Calculated properties

Compound & Symmetry & Case & Method & Remark & Result & experimental value \\
\hline
InHf3N2(0001) slab & P6_3/mmc & sites: 1 & RPA, on RPBE's structures & - & RPA adsorption energy of H -1.21 eV & - \\
ScCoGe2 & Pbam & - & r2SCAN meta-GGA & - & volume 15 A^3/atom & volume = 15.38 Å³/atom (diffraction) \\
TiSb2(110) slab & I4/mcm & - & r2SCAN meta-GGA & - & surface energy 1.0 J/m2 & - \\
delafossite CuGaO2(01-12) slab & R-3m & - & r2SCAN meta-GGA & - & surface energy 0.9 J/m2 & - \\
Zr2Au3 & P4/nmm & - & r2SCAN meta-GGA & the magnetic order is undecided & largest local moment 0.14 μ_B; μ_0M 0.03 T; magnitude of the spin polarization at the Fermi level 19 %; ferromagnetic stabilization energy relative to the lowest competing magnetic order 3 meV per magnetic atom & - \\
HgZn2S3 & Fdd2 & (100) surface & r²SCAN+rVV10 & - & surface energy 0.6 J/m2 & - \\
SrLaPt8B2(11-22) slab & P6/mmm & - & r2SCAN meta-GGA & - & surface energy 1.6 J/m2 & - \\
K2NiF4-type La2NiO4 & - & - & r2SCAN meta-GGA & - & volume 13 A^3/atom & volume = 13.61 Å³/atom (diffraction) \\